Q: What does r2SCAN give for rock-salt MgS (space group Fm-3m)?
A: The theoretical lowest direct band-gap energy E_dir is 4.667 eV.

Q: What does HSEsol give for clausthalite (PbSe)?
A: The theoretical band gap is 0.77 eV.
Experimentally, it has a band gap of 0.26 eV (295 K, optical absorption edge).

Q: What does PBEsol give for CrAgS2 (space group R3m)?
A: The largest atomic spin magnetic moment is 2.831 Bohr magnetons.
Measurements on it find an ordered moment of 2.66 μB (for Cr, at 1.5 K, by neutron diffraction, on a powder).

Task: estimate the LDA result for a (100)-oriented surface of AgCa (space group Cmcm) (film 4.0 angstroms in thickness) (remark: doubtful: it includes the strain energy of another functional's geometry).
Answer: surface energy 0.98 J/m2